Computed values

TlPbIn2Br6 (thallium lead indium bromide) (space group R3)
functional: HSE
calculated E_g (direct): 0.73 eV

Tl2CaCdCl6 (thallium calcium cadmium chloride) (space group P4mm)
functional: HSE
calculated E_g (direct): 5.31 eV
calculated band gap with SOC: 4.98 eV
calculated minimum direct band gap with spin-orbit coupling: 5.01 eV

C22H20N6O10Zn (space group P-1)
functional: HSE
calculated E_g (direct): 3.31 eV
calculated band gap with SOC: 2.90 eV

BaCu3V2O8(OH)2 (space group C2/m)
functional: HSE
calculated E_g (direct): 3.60 eV

NaAg3F6 (sodium silver fluoride) (space group Amm2)
functional: HSE
calculated E_g (direct): 0.77 eV

Rb2MgZr2Se6 (rubidium magnesium zirconium selenide) (space group C2/m)
functional: r2SCAN+rVV10
calculated E_g (direct): 1.91 eV

CdSb2O6 (space group P-31m)
functional: HSE
calculated E_g (direct): 3.84 eV
calculated band gap with SOC: 3.53 eV
calculated minimum direct band gap with spin-orbit coupling: 3.84 eV
measured: band gap = 3.48 eV (powder, diffuse reflectance)

KMg(SO4)2 (space group P-1)
functional: HSE
calculated E_g (direct): 0.87 eV